Calculated properties

When L12 InAg3 is calculated with PET-OMAD-S (machine-learned potential), the bulk modulus is 94 GPa.
When L12 AuCu3 (Pm-3m) is calculated with PET-OMat-S (machine-learned potential), the bulk modulus is 141 GPa. In the lab, it shows a bulk modulus of 152 GPa.
When Ag3Hg (Pm-3m) is calculated with DFT-PBE, the bulk modulus is 81 GPa.
We ran PET-OMat-S (machine-learned potential) on InAl2As3 (P3m1) and found that its bulk modulus is 59 GPa.
When L12 Ga3Lu is calculated with DFT-r2SCAN, the bulk modulus is 77 GPa.
When SiSSe (P3m1) is calculated with PBE+D3(BJ), the bulk modulus is 45 GPa.
When Hf3ZrN4 (Pm-3m) is calculated with DFT-PBEsol, the bulk modulus is 282 GPa.
When FeRbF3 (Pm-3m) is calculated with PET-OMat-S (machine-learned potential) (remark: not the ground state), the bulk modulus is 63 GPa.
When Re2AlB2 (Cmmm) is calculated with DFT-PBEsol, the bulk modulus is 299 GPa.
When Ni3CoGe2Si2 (Pm) is calculated with PET-OMat-S (machine-learned potential), the bulk modulus is 156 GPa.
When PdNi3Mn4 (Im-3m) is calculated with MACE-MPA-0 (machine-learned potential), the bulk modulus is 163 GPa.
When Nb2TaSb3 (Cm) is calculated with PET-OMat-S+D3(BJ) (machine-learned potential), the bulk modulus is 141 GPa.